Calculations on PtAs2 (platinum diarsenide) (C2/c, no. 15) with LDA yield an atomic volume of 19.2 Å³ per atom. As measured, PtAs2 (Pa-3) has a volume of 17.70 Å³/atom (diffraction). With GGA-PBEsol, we obtain for MgSc2O4 (R3m, no. 160) an electron effective mass m* of 0.81 m_e.